Compound	Symmetry	System	Theory	Computed energy band gap [eV]	lab value
Pt5RuGe2Si	#6	(100) plane strained biaxially by +1%	RPBE	0.00	-
Li7VO6	#146	-	HSE06	3.17	-
CdZnW2O8	#3	(100)-plane biaxial strain: +1.6%, cell clamped out of plane	PBE0	5.02	-
Ta2O5 (tantala)	#65	(001) plane strained biaxially by +0.5%	HSE06@PBE	3.97	unstrained Ta2O5 (phase not stated): band gap 3.85 eV (crystalline)
VHfZrNbO8	#82	external pressure of 6 GPa	r2SCAN	0.85	-
Be2MnCo	Fm-3m	-	PBE	0.00	-
GeSi5N8	#6	-	HSEsol	5.35	-
WSTe	-	2D form	HSE06	1.74	-
SnGeO4	#13	-	GW (G0W0@PBE)	3.37	-
In2GaAs3	#119	at the lattice parameters of In2GaP3	PBE	0.20	-
YH3O3	#173	-	HSE06@PBE	5.95	-
ScInN2	R-3m	-1.5% uniaxial strain along [0001]	PBEsol	1.90	-
vacancy-ordered double perovskite rubidium hexachlorostannate	-	-	r2SCAN0	4.87	optical gap 4.42 eV (powder, diffuse reflectance)
CdSc2O4	#227	-	LDA	2.62	-
La2O2Te (lanthanum oxytelluride)	#139	-	GW (G0W0@PBEsol)	3.13	-
In3AlN4	#7	(001)-plane biaxial strain: +2%, cell clamped out of plane	PBEsol	0.23	-
InGa3N4	#8	(100) plane strained biaxially by +1%	HSE06@PBE	1.89	In0.25Ga0.75N (alloy, wurtzite, P63mc): band gap 2.71 eV (film, spectroscopic ellipsometry)
HfZr3O8	C222	-1.5% biaxial strain in the (100) plane	PBE	3.89	-
CdMnSe2	#166	(0001) plane strained biaxially by +2.4%	PBEsol	0.00	-
SnWO5	#6	-	LDA	0.30	-
SnGeSSe	#6	shear strain of +0.75% between the [010] and [100] directions	GW (G0W0@PBEsol)	0.84	-
Al2TeSe	#123	-	PBEsol	0.00	-
Au2Ge	#227	-	LDA	0.00	-
Al5BN6	#156	external pressure of 5 GPa	r2SCAN+rVV10	4.88	-
Na3GdBr6	#146	[0001] axis strained uniaxially by -0.75%	HSEsol	5.39	-
LiRhIn2	Fm-3m	-	LDA+SOC	0.00	-
AlP2N3	#187	-	r2SCAN+rVV10	0.00	-
NbMo	#65	shear strain of +1.5% between the [010] and [100] directions	PBE	0.00	-
Cd7ZnSe8	#156	shear strain of +3.6% between the [11-20] and [0001] directions	HSE06@PBE	1.36	-
LiAgAu2Cl8	#2	-	HSE06@PBE	2.10	-
SrAl2ZrO6	Imm2	-	RPBE	3.48	-
α-lithium hexahydroaluminate	-	uniaxially strained by +3% along [0001], zero transverse strain	AM05	3.27	-